Simulation summary

DFT (r2SCAN) run on Sn2NiPr in Cmcm, #63 finished: formation energy = -0.65 eV per atom
DFT (r2SCAN) run on BiTi3Te in P4/nmm, #129 finished: formation energy = -0.38 eV per atom
DFT (r2SCAN) run on perovskite SnSrO3 in Pnma, #62 finished: formation energy = -2.48 eV per atom
DFT (r2SCAN) run on Ti3C2 in C2/m, #12 finished: formation energy = -0.84 eV per atom
DFT (PBEsol) run on FeV23Sc4Ge24 in C2, #5 finished: formation energy = -0.49 eV per atom
DFT (r2SCAN) run on ZnSr in Pnma, #62 finished: formation energy = -0.21 eV per atom
DFT (r2SCAN) run on CuAg2PS4 in Pmn21, #31 finished: formation energy = -0.28 eV per atom
DFT (r2SCAN) run on Mn4Ta2O9 in P-3c1 finished: formation energy = -2.52 eV per atom
DFT (r2SCAN) run on double perovskite RuYSr2O6 finished: formation energy = -2.73 eV per atom
DFT (PBEsol) run on Co2BiO6 in P-31m, #162 finished: formation energy = -1.06 eV per atom
DFT (r2SCAN) run on Ga2CuPr in Cmmm, #65 finished: formation energy = -0.58 eV per atom
DFT (r2SCAN) run on MoTaBC in Cmcm, #63 finished: formation energy = -0.66 eV per atom
r2SCAN+rVV10 run on HgCdSeS in Cc finished: formation energy = -0.48 eV per atom
DFT (r2SCAN) run on Nb15PbN20 in Cm, #8 finished: formation energy = -1.03 eV per atom
DFT (r2SCAN) run on BaAl2O7B2 in R32, #155 finished: formation energy = -3.06 eV per atom
r2SCAN+rVV10 run on AgPd2Se4 in P2/m finished: formation energy = -0.26 eV per atom
DFT (r2SCAN) run on PtMg in P4/mmm, #123 finished: formation energy = -0.91 eV per atom [lab value: PtMg (P213): formation enthalpy = -157 kJ/mol, or -0.816 eV per atom (give or take 0.022, at 298 K, by solution calorimetry)]
DFT (r2SCAN) run on MnN2O6 in Pa-3, #205 finished: formation energy = -0.69 eV per atom [lab value: MnN2O6 (phase not stated): formation enthalpy = -576.26 kJ/mol (298 K)]
HSEsol run on CuHg2GaSe4 in I-42m finished: formation energy = -0.46 eV per atom
DFT (r2SCAN) run on WPd15Se32 in P-1, #2 finished: formation energy = -0.28 eV per atom
DFT (r2SCAN) run on NbTa3C4 in Pm-3m, #221 finished: formation energy = -0.68 eV per atom
DFT (r2SCAN) run on Al2GdGe2 in P-3m1, #164 finished: formation energy = -0.48 eV per atom
r2SCAN+rVV10 run on Si2Te3 in P-31m, #162 finished: formation energy = 0.00 eV per atom [lab value: Si2Te3 (P-31c): formation enthalpy = -18.6 kcal/mol (298 K)]
r2SCAN+U run on MoW8Al7O32 in Cm, #8 finished: formation energy = -2.59 eV per atom